DFT results

r²SCAN+rVV10 predicts that KTlAg2Br6 (space group R3, no. 146) has a volume per atom of 30.1 A^3/atom.

DFT (r2SCAN) predicts that Ti5Mn4Rh (space group P4/mmm, no. 123) has a volume per atom of 13.7 A^3/atom.

DFT (r2SCAN) gives La3SbO3 (space group C2/m, no. 12) a volume per atom of 22.2 A^3/atom. Experiment gives it a volume of 22.02 Å³/atom (293 K, diffraction).

r²SCAN+rVV10 predicts that C8H12BrN3O3S (space group P2_1, no. 4) has a volume per atom of 9.7 A^3/atom.

DFT (r2SCAN) predicts that BiF4 (space group I41/amd) has a volume per atom of 14.2 A^3/atom.

DFT (r2SCAN) predicts that 6H-perovskite NaBa3Ir2O9 has a volume per atom of 14.5 A^3/atom. In the lab, it shows a volume of 14.50 Å³/atom (diffraction).

DFT (r2SCAN) gives Ti3IrN (space group Pm-3m, no. 221) a volume per atom of 13.4 A^3/atom.

DFT (r2SCAN) gives Ca2Ir2Zn (space group C2/c, no. 15) a volume per atom of 20.6 A^3/atom.

DFT (r2SCAN) predicts that YNiRhSi2 (space group I-4m2) has a volume per atom of 15.6 A^3/atom.

DFT (r2SCAN) gives MgNiIr (space group Imma, no. 74) a volume per atom of 14.4 A^3/atom.

DFT (r2SCAN) predicts that ZrCoZn4 (space group Pmma, no. 51) has a volume per atom of 14.9 A^3/atom.

r²SCAN+rVV10 predicts that CHKN4O (space group P2_1/c, no. 14) has a volume per atom of 12.3 A^3/atom. Measurements on it find a volume of 13.24 Å³/atom (298 K, diffraction).